DFT results

[r2SCAN+rVV10] NiO8ICl (No. 146), sheet, 2L: net spin moment = 0.2 μB per atom
[PBEsol+U] ZnGeN2 (R3m), S substituting for N (next to 3 Ge and 1 Zn), 1 in 14: calculated HOMO-LUMO energy gap ΔEHL = 0.000 eV
[PBEsol] aluminum orthotantalate (AlTaO4) (No. 12), (100) surface, 5.8-Å-thick slab: ionization energy = 7.7 eV
[r2SCAN+D4] (0001) EuMg2Bi2 surface (No. 164), 15.3-Å-thick slab: ionization energy = 3.0 eV
[PBEsol] (110) NbCoSn half-Heusler surface, 4.2-Å-thick slab: mean nearest-neighbour (NN) spacing = 2.380 Å, film thickness (nucleus to nucleus) = 2.655 Å, shortest nearest-neighbor distance = 2.257 Å
[PBE0] K3Cl2Br (P-6m2), neutral Br interstitial, 24-atom cell: calculated maximum bandgap in the neighbourhood of the Fermi energy = 3.801 eV, calculated HOMO-LUMO energy gap ΔEHL = 0.000 eV
[r2SCAN] KO3Br (No. 160): calculated maximum bandgap in the neighbourhood of the Fermi energy = 4.061 eV, calculated HOMO-LUMO energy gap ΔEHL = 4.061 eV
[PBE] copper monoxide (CuO) (No. 131), (101) surface, 7.6-Å-thick slab: work function = 4.9 eV; vs measured: CuO (C2/c): work function = 5.34 eV (photoelectric threshold of semiconductor, surface possibly not fully clean)
[PBE] 1T-tantalum disulphide, substitutional Br on the S site (Br_S), 1-in-18 replacement: density of states N(E) averaged over approximately EF ± 0.4 eV = 0.354 states/eV per atom
[r2SCAN] (101) BaMn2Sb2 surface (No. 139), 4.2-Å-thick slab (remark: not the ground state): calculated band gap = 0.0 eV; vs measured: bulk BaMn2Sb2 (tetragonal ThCr2Si2-type, I4/mmm): band gap = 0.41 eV (four-probe electrical resistivity)
[LDA] HfSSe (No. 156): calculated band gap = 0.5 eV
[PBE+D3(BJ)] TeSe (No. 154), neutral Cu at an interstitial site (Cu_i), Se-rich limit, 24-atom supercell: formation energy E_f = 1.1 eV
[LDA] Y3InP2N2 (No. 123) (remark: doubtful: it includes the strain energy of another functional's geometry): formation enthalpy = -1.0 eV per atom
[PBEsol] Ga2AlSb3 (No. 6), neutral Sb monovacancy (V_Sb) (site 4 of 6), supercell size: 24 atoms: calculated HOMO-LUMO energy gap ΔEHL = 0.000 eV
[PBEsol] (110) xenotime-type lutetium(III) phosphate surface, 7.2-Å-thick slab: surface energy per unit area = 1.0 J/m²
[PET-MAD-S 1.6 (machine-learned potential)] ordered Cd0.2Zn0.8S0.2Te0.8 (No. 44): B0 = 48 GPa